Computed values

According to GGA-PBE, PbSi2 (C2/m) (+0.8% biaxial strain in the (001) plane) has a length of lattice vector a of 13.98 Å, a b-axis length of 4.225 Å, a unit-cell edge length c of 6.016 Å, a ρ of 5.442 g/cm^3, an average nearest-neighbor distance of 2.476 Å and a minimum first-shell coordination distance d_min of Pb of 2.688 Å. At the GGA-PBEsol level, Cs4Br3Cl (Im-3m) shows a length of lattice vector a of 8.407 Å, a ρ of 4.509 g/cm^3 and an average nearest-neighbor distance of 3.640 Å. According to PBE+U, NaCo2Ga3O8 (Pmna) has a length of lattice vector a of 5.997 Å, a b-axis length of 6.032 Å and a unit-cell edge length c of 8.319 Å. According to GGA-PBEsol, InScO3 (R3c) (at 5 GPa) has a length of lattice vector a of 5.373 Å, a unit-cell edge length c of 14.24 Å, a ρ of 5.814 g/cm^3, an average nearest-neighbor distance of 2.056 Å, a minimum first-shell coordination distance d_min of Sc of 2.043 Å and a maximum first-shell bond length around scandium of 2.173 Å. At the r²SCAN level, TiMoN (I-4m2) (-0.8% biaxial strain in the (001) plane) shows a length of lattice vector a of 4.212 Å, a unit-cell edge length c of 8.007 Å, a ρ of 7.380 g/cm^3, an average nearest-neighbor distance of 2.103 Å, a minimum first-shell coordination distance d_min of Mo of 2.102 Å and a maximum first-shell bond length around molybdenum of 2.108 Å. At the PBE+D3(BJ) level, PbHgSeTe (R3m) shows a length of lattice vector a of 4.520 Å, a unit-cell edge length c of 23.95 Å, a ρ of 7.223 g/cm^3 and an average nearest-neighbor distance of 2.818 Å. According to GGA-PBEsol, TaNbO5 (C2/m) has a length of lattice vector a of 7.672 Å, a b-axis length of 7.712 Å, a unit-cell edge length c of 6.802 Å, a ρ of 6.100 g/cm^3, an average nearest-neighbor distance of 1.925 Å and a lattice angle β of the conventional cell of 106.8 degrees. According to GGA-PBEsol, MnFeCo (P3m1) (+1.6% uniaxial strain along [11-20]) (remark: doubtful) has a length of lattice vector a of 2.421 Å, a unit-cell edge length c of 5.940 Å, a ρ of 9.252 g/cm^3, an average nearest-neighbor distance of 2.403 Å, a minimum first-shell coordination distance d_min of Fe of 2.395 Å and a maximum first-shell bond length around iron of 2.459 Å. At the GGA-PBE level, ZrOs2 (P63/mmc) (at 4.5 GPa) shows a length of lattice vector a of 5.197 Å, a unit-cell edge length c of 8.552 Å, a ρ of 15.66 g/cm^3 and an average nearest-neighbor distance of 2.706 Å. Experiment gives ZrOs2 (MgZn2 type (C14), P63/mmc) at ambient pressure a = 5.189, c = 8.526 Å. According to r2SCAN+rVV10, h-BN (at 3 GPa) has a length of lattice vector a of 2.495 Å, a unit-cell edge length c of 6.189 Å, a ρ of 2.471 g/cm^3, an average nearest-neighbor distance of 1.440 Å, a minimum first-shell coordination distance d_min of B of 1.440 Å and a maximum first-shell bond length around boron of 1.440 Å. When BN (h-BN, P63/mmc) at ambient pressure is measured, the density is 2.27 g/cm³. When BN (hexagonal (h-BN), P63/mmc) at ambient pressure is measured, a = 2.504, c = 6.661 Å. At the GGA-PBE level, MnFeNi6 (P4/mmm) shows a length of lattice vector a of 5.027 Å, a unit-cell edge length c of 3.561 Å, a ρ of 8.542 g/cm^3 and an average nearest-neighbor distance of 2.499 Å. According to GGA-PBEsol, MgZnTe2 (P3m1) has a length of lattice vector a of 4.396 Å, a unit-cell edge length c of 21.90 Å, a ρ of 4.688 g/cm^3, an average nearest-neighbor distance of 2.679 Å, a minimum first-shell coordination distance d_min of Mg of 2.740 Å and a maximum first-shell bond length around magnesium of 2.795 Å. According to GGA-PBEsol, TaNb2WC4 (Pmm2) has a length of lattice vector a of 2.852 Å, a b-axis length of 2.987 Å, a unit-cell edge length c of 10.39 Å, a ρ of 11.23 g/cm^3 and an average nearest-neighbor distance of 2.227 Å. At the GGA-PBEsol level, CoFe (Cmmm) (+0.75% uniaxial strain along [001]) shows a length of lattice vector a of 2.775 Å, a b-axis length of 4.000 Å, a unit-cell edge length c of 3.986 Å, a ρ of 8.615 g/cm^3, an average nearest-neighbor distance of 2.429 Å and a minimum first-shell coordination distance d_min of Fe of 2.429 Å. In experiments on unstrained CoFe (wairauite, Pm-3m), the density is 8.2 g/cm³. At the GGA-PBE level, Co5Cu (P-6m2) shows a length of lattice vector a of 2.497 Å, a unit-cell edge length c of 12.24 Å, a ρ of 8.997 g/cm^3, an average nearest-neighbor distance of 2.457 Å, a minimum first-shell coordination distance d_min of Co of 2.441 Å and a maximum first-shell bond length around cobalt of 2.575 Å. According to GGA-PBE, W2MoSi6 (C2/m) has a length of lattice vector a of 8.502 Å, a b-axis length of 3.228 Å, a unit-cell edge length c of 9.677 Å, a ρ of 8.544 g/cm^3, an average nearest-neighbor distance of 2.606 Å and a lattice angle β of the conventional cell of 112.3 degrees. According to GGA-PBEsol, AlGe2TaO6 (P4/mmm) has a length of lattice vector a of 3.861 Å, a unit-cell edge length c of 7.660 Å, a ρ of 6.530 g/cm^3 and an average nearest-neighbor distance of 2.011 Å. According to r²SCAN, TaPO5 (C2/c) (-1.2% biaxial strain in the (100) plane) has a length of lattice vector a of 7.459 Å, a b-axis length of 7.289 Å, a unit-cell edge length c of 7.334 Å, a ρ of 5.586 g/cm^3, an average nearest-neighbor distance of 1.636 Å and a minimum first-shell coordination distance d_min of P of 1.518 Å. According to GGA-PBE, rhombohedral LaFeO3 (no spin) has a length of lattice vector a of 5.491 Å, a unit-cell edge length c of 13.07 Å, a ρ of 7.088 g/cm^3 and an average nearest-neighbor distance of 2.043 Å. As measured, LaFeO3 (perovskite, Pnma) has a density of 6.631 g/cm³ (from unit-cell volume). According to PBE+D3(BJ), MoReS2Se2 (Cm) (+1.6% biaxial strain in the (100) plane) has a length of lattice vector a of 12.35 Å, a b-axis length of 3.222 Å, a unit-cell edge length c of 5.643 Å, a ρ of 7.545 g/cm^3, an average nearest-neighbor distance of 2.431 Å and a minimum first-shell coordination distance d_min of Mo of 2.401 Å. According to GGA-PBEsol, Ti4GeSi7 (C2) (+1.5% uniaxial strain along [001]) has a length of lattice vector a of 4.770 Å, a b-axis length of 8.219 Å, a unit-cell edge length c of 8.659 Å, a ρ of 4.507 g/cm^3, an average nearest-neighbor distance of 2.547 Å and a minimum first-shell coordination distance d_min of Si of 2.515 Å. At the GGA-PBE level, G-phase Ta6Fe16Si7 shows a length of lattice vector a of 11.19 Å. According to r²SCAN, orthorhombic WSnO4 has a length of lattice vector a of 5.615 Å, a b-axis length of 11.76 Å, a unit-cell edge length c of 5.013 Å, a ρ of 7.353 g/cm^3, an average nearest-neighbor distance of 1.903 Å and a minimum first-shell coordination distance d_min of Sn of 2.182 Å. Experimentally, it has a = 5.627, b = 11.649, c = 4.997 Å (diffraction, on the paper's own axes). According to GGA-PBE, HfTaNbN3 (Cm) has a length of lattice vector a of 12.27 Å, a b-axis length of 3.029 Å, a unit-cell edge length c of 7.644 Å, a ρ of 12.40 g/cm^3, an average nearest-neighbor distance of 2.207 Å and a lattice angle β of the conventional cell of 111.3 degrees. At the r²SCAN level, ThB12 (Fm-3m) shows a length of lattice vector a of 7.598 Å, a ρ of 5.477 g/cm^3 and an average nearest-neighbor distance of 1.831 Å. As measured, it has a = 7.612 Å (fcc). According to GGA-PBE, InGaZnO4 (R3m) (-1.5% biaxial strain in the (0001) plane) has a length of lattice vector a of 3.306 Å, a unit-cell edge length c of 26.47 Å, a ρ of 6.242 g/cm^3, an average nearest-neighbor distance of 2.001 Å, a minimum first-shell coordination distance d_min of In of 2.204 Å and a maximum first-shell bond length around indium of 2.205 Å. Experiment gives InGaZnO4 (amorphous) a density of 5.9 g/cm³ (film, X-ray reflectivity). According to r²SCAN, Th5Sb3 (P63/mcm) has a length of lattice vector a of 9.407 Å, a unit-cell edge length c of 6.433 Å, a ρ of 10.28 g/cm^3, an average nearest-neighbor distance of 3.193 Å, a minimum first-shell coordination distance d_min of Th of 3.185 Å and a maximum first-shell bond length around thorium of 3.406 Å. At the GGA-PBE level, In2Ga2PSbAs2 (C2) (at 6 GPa) shows a length of lattice vector a of 12.90 Å, a b-axis length of 5.859 Å, a unit-cell edge length c of 5.862 Å, a ρ of 5.620 g/cm^3, an average nearest-neighbor distance of 2.434 Å and a minimum first-shell coordination distance d_min of Sb of 2.585 Å. At the PBE+U level, Be2EuSm4Zn3 (P4/mmm) shows a length of lattice vector a of 3.598 Å and a unit-cell edge length c of 18.23 Å. According to GGA-PBEsol, 2H-GaSb has a length of lattice vector a of 4.307 Å, a unit-cell edge length c of 7.099 Å, a ρ of 5.576 g/cm^3 and an average nearest-neighbor distance of 2.643 Å. Experiment gives GaSb (F-43m) a density of 5.6 g/cm³. At the GGA-PBE level, AuPd9In2 (Cmmm) (at 6 GPa) shows a length of lattice vector a of 5.612 Å, a b-axis length of 16.82 Å, a unit-cell edge length c of 3.987 Å, a ρ of 12.22 g/cm^3, an average nearest-neighbor distance of 2.800 Å and an average distance from the Pd site to its 12 nearest neighbors of 2.810 Å. At the GGA-PBE level, Co3NiSi8 (Cmmm) (+4.5% uniaxial strain along [100]) shows a length of lattice vector a of 7.925 Å, a b-axis length of 10.51 Å, a unit-cell edge length c of 3.793 Å, a ρ of 4.840 g/cm^3, an average nearest-neighbor distance of 2.321 Å and a minimum first-shell coordination distance d_min of Co of 2.315 Å.